Ca3Pd2C12 (R-3m) by r2SCAN meta-GGA => bulk modulus B 136 GPa
CsGd2AlTa2O10 (P2_1/c) by r2SCAN+rVV10 => bulk modulus B 101 GPa
Cu4Al3Te7 (Cmc21) by r2SCAN meta-GGA => bulk modulus B 56 GPa
Ti7Pt8InSi8 (F-43m) by r2SCAN meta-GGA => bulk modulus B 174 GPa
La4Sc4AsSe10Br (P1) by r2SCAN meta-GGA => bulk modulus B 62 GPa
Na8Mg2In4SnGeTeSe4S11 (P1) by r2SCAN meta-GGA => bulk modulus B 27 GPa
Ba4Cu3O7 (I-43m) by r2SCAN+U => bulk modulus B 102 GPa
Mn3ZnB4 (Pmmm) by DFT (PBEsol) => bulk modulus B 216 GPa
Nb2S5 (P321) by r2SCAN+D4 => bulk modulus B 10 GPa
InTe (C2/m) by r2SCAN+rVV10 => bulk modulus B 21 GPa; vs measured: InTe (I4/mcm): bulk modulus 28.7 GPa (high-pressure diffraction)
CrFe2Pt4 (I4/mmm) by r2SCAN meta-GGA => bulk modulus B 206 GPa
Na2TiTaAl4 (P4/mmm) by r2SCAN meta-GGA => bulk modulus B 62 GPa
zinc-blende BeSe (F-43m) by r2SCAN+rVV10 => bulk modulus B 82 GPa; vs measured: bulk modulus 92 GPa (zincblende)
KTi20O8N16 (P-3m1) by r2SCAN meta-GGA => bulk modulus B 104 GPa
WMoO6 (R3) by r2SCAN+U => bulk modulus B 39 GPa
AgMg2InS4 (Pmn2_1) by r2SCAN meta-GGA => bulk modulus B 59 GPa
CaCd3Sb4O14 (R-3m) by r2SCAN+rVV10 => bulk modulus B 179 GPa
Nd3Cu3Sb4 (I-43d) by r2SCAN meta-GGA => bulk modulus B 78 GPa
YFeGe2 (P2_1/m) by r2SCAN meta-GGA => bulk modulus B 93 GPa
BiAs3O6 (Pnma) by r2SCAN+rVV10 => bulk modulus B 19 GPa
LiC32O4N2H33 (P1) by r2SCAN+D4 => bulk modulus B 13 GPa
nine-layer rhombohedral BaRuO3 by r2SCAN meta-GGA => bulk modulus B 120 GPa
NdScGe (I4/mmm) by r2SCAN meta-GGA => bulk modulus B 71 GPa
TlYCdS3 (Cmcm) by r2SCAN meta-GGA => bulk modulus B 31 GPa